DFT (r2SCAN) run on monoclinic K2SrSnI6 (C2, No. 5) finished: theoretical density = 3.63 g/cm3, atomisation energy per atom = 2.83 eV atom⁻¹
r2SCAN+rVV10 run on In2SbAs (P-4m2) finished: theoretical density = 5.65 g/cm3, E_hull (compound itself excluded from the hull) = 23 meV per atom, atomisation energy per atom = 3.05 eV atom⁻¹
r2SCAN+U run on orthorhombic perovskite ScVO3 finished: theoretical density = 4.62 g/cm3
DFT (r2SCAN) run on monoclinic ZnBe3ReN5 (Cc, No. 9) finished: net magnetic moment μ = 0.00 μB/atom
hybrid DFT (HSE06) run on tetragonal K2NaInBi2 (P-4m2, No. 115) finished: calculated band-gap energy = 0.00 eV
DFT (r2SCAN) run on ThPuTe2 (Fm-3m) (remark: the magnetic order is undecided) finished: maximum local magnetic moment = 5.57 μ_B, magnetization = 0.00 T
DFT (PBE) run on orthorhombic RbTaB2O6 (Pmn2_1, No. 31) finished: net magnetic moment μ = 0.00 μB/atom
r2SCAN+rVV10 run on RhTeCl (P21/m) finished: net magnetic moment μ = 0.00 μB/atom
DFT (r2SCAN) run on tetragonal YFe2Si2 (I4/mmm, No. 139) finished: theoretical density = 5.47 g/cm3, E_hull (compound itself excluded from the hull) = -33 meV per atom, atomisation energy per atom = 5.14 eV atom⁻¹, D(EF) = 0.27 per eV per atom
DFT (PBEsol) run on hexagonal Zr5Sb3P (P6_3/mcm, No. 193) finished: net magnetic moment μ = 0.00 μB/atom
r2SCAN+U run on CaMn4O8 (C2/m) (remark: the magnetic order is undecided) finished: maximum local magnetic moment = 3.35 μ_B, magnetization = 0.96 T, lowest energy among non-FM spin configurations, referenced to FM = 0.1 meV per magnetic atom
DFT (PBE) run on Fe3Pt (Pm-3n) finished: theoretical density = 11.39 g/cm3, E_hull (compound itself excluded from the hull) = 24 meV per atom, atomisation energy per atom = 5.16 eV atom⁻¹, D(EF) = 0.98 per eV per atom
DFT (r2SCAN) run on rhombohedral Sc2Ta6Be2C9 (R-3m, No. 166) finished: calculated band-gap energy = 0.00 eV
PBE0 run on triclinic Ba2Mg(CO3)2(C2O4) (P-1, No. 2) finished: calculated band-gap energy = 5.72 eV
r2SCAN+rVV10 run on AlOBr (Pmmn) finished: formation energy per atom = -2.38 eV atom⁻¹
r2SCAN+rVV10 run on Zn(OH)2 (P212121) finished: volume per atom = 10.3 Å3/atom; vs measured: volume = 10.65 Å³/atom (50 K, diffraction)
r2SCAN+rVV10 run on rhombohedral CsCa(OH)3 (R3c, No. 161) finished: net magnetic moment μ = 0.00 μB/atom
DFT (r2SCAN) run on orthorhombic La12Ru2Ag5 (Immm, No. 71) finished: volume per atom = 30.2 Å3/atom
DFT (PBE) run on tetragonal Ti5MoCu2 (I4/mmm, No. 139) finished: net magnetic moment μ = 0.00 μB/atom
r2SCAN+rVV10 run on hexagonal NbMo3Mn3 (P-6m2, No. 187) finished: volume per atom = 14.5 Å3/atom
DFT (r2SCAN) run on orthorhombic IrZn6 (Cmmm, No. 65) finished: theoretical density = 9.34 g/cm3, E_hull (compound itself excluded from the hull) = 23 meV per atom, atomisation energy per atom = 2.47 eV atom⁻¹, D(EF) = 0.29 per eV per atom
r2SCAN+U run on Cs2RbMnO4 (P21/m) finished: theoretical density = 4.36 g/cm3
hybrid DFT (HSE06) run on orthorhombic Rb5Fe3Cl12 (Fmm2, No. 42) finished: Heyd–Scuseria–Ernzerhof (HSE06) energy gap Eg = 1.82 eV
DFT (r2SCAN) run on monoclinic KNaBe2F6 (P2_1, No. 4) finished: calculated band-gap energy = 7.67 eV